According to PBE, wurtzite InSb (P63mc) (remark: doubtful) has an elastic stiffness constant C$_{44}$ of 15.02 GPa, a Voigt-Reuss-Hill Poisson ratio ν$_{VRH}$ of 0.293, a Vickers hardness (empirical model) of 2.628 GPa, an isotropic aggregate V$_P$ of 3.345 km/s, a v$_t$ (polycrystal) of 1.808 km/s and a Debye temperature from elastic constants of 180.5 K. When InSb (F-43m) is measured, the Poisson's ratio is 0.298 (isotropic average of measured elastic constants), the Knoop hardness is 2.16 GPa, the longitudinal speed of sound is 3.4 km/s and the transverse speed of sound is 1.91 km/s (293 K). When InSb (zincblende, F-43m) is measured, the Debye temperature is 203 K (300 K). At the PBE level, L10 NiFe (P4/mmm) (at 10 GPa) shows a density of states at the Fermi level of 0.577 states/eV per atom, an avg. Fermi velocity v$_F$ of 4.846 10⁵ m/s, a near-E$_F$ spin polarization of -19.13 % and a max. atomic spin moment m$_s$ of 2.462 Bohr magnetons. Experiment gives NiFe (alloy, Fm-3m) at ambient pressure an ordered moment of 2.6 μB (for Fe, neutron diffuse scattering). At the SevenNet-l3i5 (machine-learned potential) level, TaNbCo6 (P-6m2) shows an enthalpy of formation of -0.23 eV atom⁻¹. According to optB88-vdW, InPbAsI2 (P-6m2) has a density of states within about 0.2 eV of the Fermi energy of 0.133 states/eV per atom. According to r2SCAN+D4, Mg$_3$Al$_2$O$_6$ (R3m) (-0.8% biaxial strain in the (0001) plane) (remark: doubtful) has a directionally averaged hole effective mass (harmonic mean) of 4.075 m₀. According to PBE0@PBE, SnGeSi6 (P1) has a calculated bandgap energy of 1.44 eV. At the r2SCAN+D3(BJ) level, ZrPtS$_4$ (P2/m) (+0.75% biaxial strain in the (100) plane) shows a CBM effective mass of 0.46 m₀. At the PBEsol level, LiBiO3 (R-3) (on the lattice of LiNbO3) shows a frequency of the lowest Γ-point optical mode (negative values denote imaginary frequencies) of 95.52 cm-1. At the PBE level, Li2MnFeO4 (I-4m2) (+2% uniaxial strain along [110]) shows a volume of 9.1 A^3/atom. At the r2SCAN level, wolfram (W) shows a volume of 15.7 A^3/atom. Measurements on it find a volume of 15.85 Å³/atom (diffraction). At the PBEsol level, FeSi-type ruthenium monosilicide (P2$_1$3) shows an enthalpy of formation of -0.70 eV atom⁻¹. When RuSi (phase not stated) is measured, the formation enthalpy is -67 kJ/mol, or -0.347 eV/atom (298 K). According to WC, an ultrathin sheet of Cd$_2$ZnCl$_6$ (+1.2% biaxial strain in its plane) has a CBM depth below vacuum of 3.80 eV. According to PET-MAD-S 1.6 (machine-learned potential), BeZnO2 (P3m1) (+0.75% biaxial strain in the (0001) plane) has a volume of 9.4 A^3/atom. At the vdW-DF-C09 level, PbTaCSn (R3m) shows a density of states within about 0.2 eV of the Fermi energy of 0.491 states/eV per atom and an avg. Fermi velocity v$_F$ of 6.433 10⁵ m/s. According to LDA, GaGeSbTe$_4$ (I$\bar{4}$m2) has an a of 5.862 angstrom, a length of lattice vector c of 11.38 angstrom, a D$_{calc}$ of 6.577 g/cc and an average distance from each atom to its closest neighbor of 2.872 angstrom. According to PBE, scandium monoantimonide (ScSb) (P6$_3$/mmc) has a Hill-averaged shear modulus G$_H$ of 11.32 GPa, an E$_{Hill}$ of 31.55 GPa and a Voigt-Reuss-Hill Poisson ratio ν$_{VRH}$ of 0.393. At the B3LYP level, LiSbSe2 (Cm) (+1.5% biaxial strain in the (001) plane) (remark: doubtful: the step to a band edge, which was taken from another method's bands, may not hold here) shows a calculated bandgap energy of 0.82 eV. According to PBE, Ir$_2$NiSi$_6$ (Immm) has a volume of 14.9 A^3/atom. At the PBEsol level, CdAl$_2$Se$_2$Te$_2$ (C2) (+1.5% biaxial strain in the (001) plane) shows a directionally averaged hole effective mass (harmonic mean) of 0.325 m₀, an E$_{strain}$ of 2.611 meV per atom and an average in-plane stress (tensile positive) of 1.016 GPa. At the PET-OMat-S+D3(BJ) (machine-learned potential) level, ordered In$_{0.5}$Ga$_{0.5}$S$_{0.375}$Se$_{0.625}$ (P3m1) shows a bulk modulus B$_0$ of 30 GPa. According to rev-vdW-DF2, PbGeO$_2$ (P4/nmm) has a volume of 17.3 A^3/atom. At the PBEsol level, Hf$_4$Zr$_3$N$_7$ (R$\bar{3}$m) shows an a of 3.194 angstrom, a length of lattice vector c of 54.83 angstrom, a D$_{calc}$ of 11.17 g/cc, an average distance from each atom to its closest neighbor of 2.242 angstrom, a minimum distance from Hf to its nearest neighbors of 2.221 angstrom and a maximum distance from Hf to its first-shell neighbors of 2.259 angstrom. According to PBE+D3(BJ), demicheleite-(Cl) (bismuth thiochloride) (+3% uniaxial strain along [010], other dimensions held) has an E$_{strain}$ of 3.960 meV per atom and an applied uniaxial stress (σ > 0 for tension) of 1.950 GPa. At the PBEsol level, ordered CdS$_{0.5}$Se$_{0.5}$ (P$\bar{4}$m2) (remark: doubtful: it includes the strain energy of another functional's geometry) shows an enthalpy of formation of -0.58 eV atom⁻¹. At the PBE level, sodium ferrite (NaFeO$_2$) (C2/m) (-1% biaxial strain in the (100) plane) shows a max. atomic spin moment m$_s$ of 3.776 Bohr magnetons, an E$_{strain}$ of 1.602 meV per atom and an average in-plane stress (tensile positive) of -2.135 GPa. In experiments on unstrained NaFeO2 (β, Pna21), the ordered moment is 4.2 μB (for Fe, 290 K). According to rev-vdW-DF2, GaB$_2$N$_2$P (Cm) (at 5 GPa) has a CBM effective mass of 0.97 m₀. According to PBEsol, ScNbSn4 (I422) (+0.75% biaxial strain in the (110) plane) has an a of 7.022 angstrom, a length of lattice vector c of 5.633 angstrom, a D$_{calc}$ of 7.327 g/cc, an average distance from each atom to its closest neighbor of 2.923 angstrom, a minimum distance from Sn to its nearest neighbors of 2.967 angstrom and a maximum distance from Sn to its first-shell neighbors of 3.733 angstrom. At the MACE-MPA-0 (machine-learned potential) level, Pd$_3$AgCu$_2$Sn$_2$ (Pm) (remark: without LO-TO splitting) shows a highest optical phonon frequency at Γ of 175 cm-1. According to PBE, ordered InGa$_{0.5}$Al$_{0.5}$O$_3$ (R3) (-0.8% biaxial strain in the (0001) plane) has a volume of 11.2 A^3/atom. According to LDA, B1 indium mononitride has a volume of 12.4 A^3/atom. Measurements on InN (P63mc) find a volume of 15.39 Å³/atom (diffraction). According to LDA, Sn$_3$Si$_2$C$_3$ (P3m1) has a volume of 15.9 A^3/atom. At the SevenNet-0 (machine-learned potential) level, In$_2$GaSbAs$_2$ (P3m1) (-0.8% uniaxial strain along [0001]) shows an E$_{strain}$ of 0.313 meV per atom and an applied uniaxial stress (σ > 0 for tension) of -0.420 GPa.